| Compound | Space group | Case | Method | Volume [Å³ per atom] | experimental value |
|---|---|---|---|---|---|
| SnSSe | Imma | - | DFT (PBE) | 26.3 | - |
| LiNiAl2 | Fm-3m | - | DFT (PBE) | 12.8 | - |
| C15 ScAl2 | - | at 5 GPa | DFT (PBE) | 17.2 | - |
| NiAl4 | C2/m | at 5 GPa | PET-OMat-S (machine-learned potential) | 14.1 | - |
| NaVO2 | C2/m | - | DFT (PBEsol) | 10.0 | - |
| ordered Sn0.125Si0.875 | P-4m2 | - | DFT (PBEsol) | 22.0 | - |
| LaNiGa2 | Cmmm | +2.4% uniaxial strain along [010] | DFT (PBE) | 20.3 | - |
| W3AlC2 | P63/mmc | -2.4% uniaxial strain along [0001] | PET-OMAD-S (machine-learned potential) | 12.1 | - |
| HgZnSSe | P3m1 | -2.4% biaxial strain in the (10-10) plane | DFT (PBEsol) | 23.4 | - |
| AgInFe2Te4 | I-42m | +0.75% biaxial strain in the (001) plane | MACE-MPA-0 (machine-learned potential) | 31.5 | - |
| Mn3Co3GaSn | P4mm | - | DFT (PBEsol) | 12.4 | - |
| MgO | P63mc | - | rigid-ion Morse (force field) | 12.1 | MgO (Fm-3m): volume = 9.31 Å³/atom (296 K, diffraction) |
| Mg2SnPBr3 | P4/mmm | - | SevenNet-l3i5 (machine-learned potential) | 25.7 | - |
| NiAgAl2 | R3m | -3% biaxial strain in the (0001) plane | PW91 | 14.4 | - |
| Sn2SiS4 | P21/c | +4.5% uniaxial strain along [010] | rev-vdW-DF2 | 24.6 | - |
| Mn2NiAuSb2 | R3m | +1% biaxial strain in the (0001) plane | DFT (PBE) | 20.0 | - |